Simulation summary

Calculations on K₂FeGeTe₄ (#121) (uniaxially strained by -0.5% along [001]) with SevenNet-l3i5+D3(BJ) (machine-learned potential) (remark: without LO-TO splitting) yield a highest phonon wavenumber at q = 0 (without LO–TO splitting) of 200 cm-1.
With PBEsol, we obtain for Ag2CuAl3 (P3m1) (remark: without LO-TO splitting) a highest phonon wavenumber at q = 0 (without LO–TO splitting) of 343 cm-1.
With r²SCAN, we obtain for Cs₃Bi₂Br₉ perovskite ((0001)-plane biaxial strain: +1.5%) (remark: without LO-TO splitting) a highest phonon wavenumber at q = 0 (without LO–TO splitting) of 188 cm-1. In the lab, unstrained Cs3Bi2Br9 (vacancy-ordered layered perovskite, P-3m1) shows a highest zone-centre phonon of 190 cm⁻¹ (300 K, Raman spectroscopy).
With r²SCAN, we obtain for SrAlO₃ (#221) (shear strain of +4.5% between the [110] and [001] directions) (remark: without LO-TO splitting) a highest phonon wavenumber at q = 0 (without LO–TO splitting) of 639 cm-1.